Computed values

DFT (r2SCAN) predicts that Cu2GaGe (P21/m) has a cell volume per atom of 15.5 A^3/atom.

DFT (r2SCAN) gives TmCrGe (P-6, no. 174) a cell volume per atom of 19.5 A^3/atom.

DFT (r2SCAN) gives Rb2SrBeH6 (P21, no. 4) a cell volume per atom of 16.3 A^3/atom.

r²SCAN+rVV10 predicts that chalcopyrite zinc silicon diarsenide (I-42d, no. 122) has a cell volume per atom of 21.2 A^3/atom.

DFT (r2SCAN) gives HfSn3 (C222) a cell volume per atom of 23.6 A^3/atom.

DFT (r2SCAN) gives Sc2Fe3Co (P63/mmc, no. 194) a cell volume per atom of 14.5 A^3/atom.

r²SCAN+U+rVV10 predicts that Bi2FeO5 (P21, no. 4) has a cell volume per atom of 13.2 A^3/atom.

r²SCAN+rVV10 gives Sr2PtH2I2 (P-3m1) a cell volume per atom of 27.9 A^3/atom.

r²SCAN+U gives NiMnAl2O6 (R3, no. 146) a cell volume per atom of 9.0 A^3/atom.

DFT (r2SCAN) gives Zn3CoTaN4 (Pm, no. 6) a cell volume per atom of 14.3 A^3/atom.

DFT (r2SCAN) predicts that TaTcO4 (I41md, no. 109) has a cell volume per atom of 11.3 A^3/atom.

DFT (r2SCAN) predicts that Sc4Pt7Ge6 (Im-3m) has a cell volume per atom of 16.7 A^3/atom.

r²SCAN+rVV10 predicts that Mg2WSe5 (Pc, no. 7) has a cell volume per atom of 22.8 A^3/atom.

r²SCAN+U predicts that Mg5MnV2O8 (Pm, no. 6) has a cell volume per atom of 9.7 A^3/atom.

DFT (r2SCAN) predicts that CaZnHf2N4 (P2/m, no. 10) has a cell volume per atom of 12.6 A^3/atom.

r²SCAN+U predicts that Mn2AlO2F3 (P21, no. 4) has a cell volume per atom of 12.0 A^3/atom.

Experimentally, NbN (P63/mmc) has a volume of 10.55 Å³/atom (diffraction). DFT (r2SCAN) predicts that δ′-niobium(III) nitride (P63/mmc, no. 194) has a cell volume per atom of 10.7 A^3/atom.

DFT (r2SCAN) gives NaTaWN4 (P21/m) a cell volume per atom of 13.4 A^3/atom.

DFT (r2SCAN) gives CsPt2In (C2/c) a cell volume per atom of 25.8 A^3/atom.

DFT (r2SCAN) predicts that AlGe3N5 (C2/m) has a cell volume per atom of 11.9 A^3/atom.

DFT (r2SCAN) gives LaCuZrN2 (P21/m) (no spin) a cell volume per atom of 14.8 A^3/atom.

DFT (r2SCAN) predicts that Al2N (Pm) has a cell volume per atom of 12.5 A^3/atom.

r²SCAN+rVV10 predicts that IrWSe5 (P-1, no. 2) has a cell volume per atom of 21.3 A^3/atom.

r²SCAN+rVV10 gives Ta2WO7 (P2/c, no. 13) a cell volume per atom of 11.5 A^3/atom.

DFT (r2SCAN) gives YIn2N3 (P63/mcm) a cell volume per atom of 16.8 A^3/atom.

DFT (r2SCAN) predicts that Ba2CaRuSb3 (P1) has a cell volume per atom of 33.1 A^3/atom.

r²SCAN+rVV10 gives SnIrTeSe6 (P-3m1, no. 164) a cell volume per atom of 24.8 A^3/atom.

DFT (r2SCAN) predicts that CaV4CoInSi (Pmm2, no. 25) has a cell volume per atom of 17.0 A^3/atom.

r²SCAN+rVV10 predicts that RuRhInSb4 (P-1, no. 2) has a cell volume per atom of 23.4 A^3/atom.

SCAN predicts that BaCaSi (P-62m) has a cell volume per atom of 32.9 A^3/atom.

DFT (r2SCAN) gives Mn4Cu3Ga (P4/mmm, no. 123) a cell volume per atom of 13.4 A^3/atom.

r²SCAN+rVV10 predicts that BiScTe3 (P2/c, no. 13) has a cell volume per atom of 32.8 A^3/atom.